In₂CuGeO₆ [P6̄m2], ε_biax = +2.4% in the (0001) plane; r2SCAN; a-axis lattice constant: 3.519 angstrom; c-axis length: 11.14 angstrom; density: 6.419 g/cm3; mean nearest-neighbour distance: 1.945 angstrom; minimum first-shell coordination distance d_min of O: 1.780 angstrom; longest O–X distance (X = first-shell neighbor): 2.122 angstrom
fcc Co, ε_biax = +2.4% in the (001) plane; EAM (force field); E_strained − E_unstrained: 8.732 meV per atom; average in-plane stress (tensile positive): 4.726 GPa
NaBiCl4, sheet; RPBE; IP: 7.67 eV
magnesium indium gallium oxide (Mg₃InGaO₆) [R3m]; PBE; calculated band gap: 2.22 eV
Zr2TiN [P63/mmc]; MACE-MPA-0 (machine-learned potential); Voigt–Reuss–Hill shear modulus: 33.87 GPa; Young's modulus (Voigt–Reuss–Hill average): 91.96 GPa; elastic stiffness constant C11: 206.7 GPa; elastic stiffness constant C12: 80.08 GPa; elastic stiffness constant C13: 53.61 GPa; elastic stiffness constant C33: 185.0 GPa
ordered W₀.₅Mo₀.₅Te₂, atomically thin sheet; LAK; E_vac − E_CBM: 3.43 eV
intermetallic FeCo₃ [Pm3̄m]; PBE; net spin moment: 1.87 μB/atom
sodium gold telluride (NaAuTe) [P6₃/mmc], under uniaxial strain of -1% in the [0001] direction; PBE; calculated band gap: 0.00 eV
NiRuGeSi [Pmn2₁], under uniaxial strain of -3% in the [100] direction; MACE-MPA-0 (machine-learned potential); volume: 13.6 Å^3/atom
cubic Laves phase LuAl2 [Fd-3m]; PBE; a-axis lattice constant: 7.758 angstrom; density: 6.512 g/cm3; mean nearest-neighbour distance: 2.901 angstrom; minimum first-shell coordination distance d_min of Lu: 3.216 angstrom; longest Lu–X distance (X = first-shell neighbor): 3.360 angstrom [measured: a = 7.742 Å (powder XRD), density 6.552 g/cm³ (X-ray density)]
magnesium zirconium oxide (MgZr₂O₅) [Cmcm], cell parameters taken from MgTi₂O₅; LAK; calculated direct gap E_g,dir: 5.391 eV
HfLaNO₂ [Pmma], external pressure of 12 GPa; MACE-MPA-0+D3(BJ) (machine-learned potential); volume: 13.1 Å^3/atom